Simulation summary

Q: What does r²SCAN give for TaTiW4Re8 (space group Amm2)?
A: The volume is 15.4 Å³/atom.

Task: estimate the GGA-PBEsol result for substitutional niobium on the scandium site (next to 10 In and 2 Sc) in In7Sc3 (space group P-1) (1 in 9).
Answer: substitution energy 1.32 eV

Task: estimate the r²SCANh result for InScSe3 (space group Cmc2_1).
Answer: calculated band gap 1.46 eV

Q: What does HSE give for a neutral vacant aluminum site (site 2 of 3) in Al6Ni5Pt (space group P4/mmm) (48-atom cell)?
A: The density of states within about 0.4 eV of the Fermi level is 0.280 states/eV per atom.

Task: estimate the MS0 result for neutral interstitial silver in AgY4 (space group I4/m) (25-atom cell, Ag-rich) (remark: doubtful: it includes the strain energy of another functional's geometry).
Answer: formation energy 0.44 eV

Task: estimate the HSE result for Al substituting for Sn in In6Sn (space group R-3) (1 in 5) (remark: doubtful: it includes the strain energy of another functional's geometry).
Answer: substitution energy 0.27 eV

Task: estimate the GGA-PBEsol result for GeSY (space group I4/mmm) (remark: without LO-TO splitting).
Answer: highest zone-center phonon frequency 294 cm-1

Task: estimate the HSE result for substitutional zirconium on the tungsten site in MoPt2-type Pt2W (1 in 9).
Answer: substitution energy -2.35 eV

Q: What does r²SCAN give for a neutral lead-on-magnesium antisite (site 3 of 3) in Mg3Pb4S3Se4 (space group R3m) (42-atom cell, from the pure elements)?
A: The formation energy is 1.70 eV.

Task: estimate the GGA-PBEsol result for a neutral magnesium-on-strontium antisite in Mg4SrZn (space group Pmma) (48-atom cell, from the pure elements).
Answer: formation energy 0.99 eV

Q: What does r²SCAN+SOC give for the Cl3CsK2 (010) surface (space group Immm) (9.8 Å film) (remark: doubtful: it includes the strain energy of another functional's geometry)?
A: The surface energy is 0.11 J/m2.

Task: estimate the LDA result for a (10-10)-cut slab of Ni3V (about 8 Å thick).
Answer: density of states within about 0.2 eV of the Fermi level 0.750 states/eV per atom

Q: What does r²SCAN give for AuInTe2 (space group I-42m)?
A: The volume is 34.9 Å³/atom.

Task: estimate the LDA result for the MoV3W3 (100) surface (space group P-1) (9.2 Å film).
Answer: density of states within about 0.2 eV of the Fermi level 0.783 states/eV per atom

Q: What does HSE give for CdHgSe2 (space group C2/c)?
A: The calculated band gap is 1.60 eV.

Q: What does HSE12+SOC give for the AlRbS2 (110) surface (space group Ama2) (7.8 Å film)?
A: The ionization energy is 6.22 eV.

Q: What does r²SCAN give for the (11-20) surface of Ta3MoGa2C2 (space group P3m1) (4.6 Å film)?
A: The mean distance to the nearest neighbour is 2.223 Å, the distance between the film's outermost nuclei is 3.155 Å and the shortest distance between two atoms is 1.974 Å.

Task: estimate the HSE result for Ge2NdPd (space group Cmcm).
Answer: net magnetic moment 0.78 μB/atom

Task: estimate the HSE result for the NTaW (100) surface (space group P4/nmm) (4.6 Å film).
Answer: density of states within about 0.2 eV of the Fermi level 0.468 states/eV per atom

Q: What does GGA-PBEsol give for substitutional palladium on the nickel site in NiRhScZn (space group F-43m) (1 in 8)?
A: The substitution energy is -0.77 eV.

Q: What does LC-ωPBE give for a neutral selenium-on-thallium antisite in CuSeTl (space group P4/nmm) (24-atom cell)?
A: The calculated widest gap near the Fermi level is 2.408 eV and the calculated gap between filled and empty levels is 0.000 eV.
Experiment gives CuSeTl (P4/nmm) a band gap of 0.56 eV (polycrystal, doped, Arrhenius fit of Hall carrier density).

Q: What does GGA-PBEsol give for the InPt2Sc3 (101) surface (space group P4/mmm) (6.3 Å film)?
A: The calculated band gap is 0.00 eV.

Q: What does PET-OMAD-S (machine-learned potential) give for the Au4Ca3Ge2 (110) surface (space group C2/m) (8.2 Å film)?
A: The surface energy is 0.94 J/m2.

Q: What does LDA give for substitutional silicon on the gallium site in Al3Cu4GaY2 (space group P-4m2) (1 in 4)?
A: The density of states within about 0.4 eV of the Fermi level is 0.476 states/eV per atom.

Q: What does HSE give for FH7Lu8O8 (space group R3m)?
A: The formation energy is -2.55 eV/atom.

Q: What does r²SCAN give for a neutral Ca vacancy in Ca4InSb (space group P4/mmm) (24-atom cell)?
A: The density of states within about 0.4 eV of the Fermi level is 0.478 states/eV per atom.

Q: What does GGA-PBEsol give for substitutional lead on the platinum site in BPt2 (space group P6_3/mmc) (1 in 16)?
A: The substitution energy is 1.41 eV.

Q: What does r²SCAN give for substitutional fluorine on the oxygen site (4-fold site) in fergusonite gadolinium tantalate (space group C2/c) (12.5% F)?
A: The largest spin moment on one atom is 6.895 μB.

Q: What does rVV10 give for a 2D sheet of BaBi2O4 (space group R-3m) (1 layer)?
A: The hole mass (harmonic mean over directions) is 0.854 m_e.

Q: What does HSE give for Ga3In3Pt2Zr8 (space group I4/mmm)?
A: The calculated band gap is 0.00 eV.

Task: estimate the PET-OMat-S (machine-learned potential) result for a neutral vacant sulfur site (site 1 of 3) in a sheet of Hf2S3Te (36-atom cell, from the pure elements).
Answer: formation energy 3.14 eV

Task: estimate the HSE result for the yttrium(III) sulfide (010) surface (space group Pnma) (5.7 Å film).
Answer: calculated smallest direct gap 2.848 eV
As measured, bulk Y2S3 (monoclinic, P21/m) has a band gap of 2.58 eV.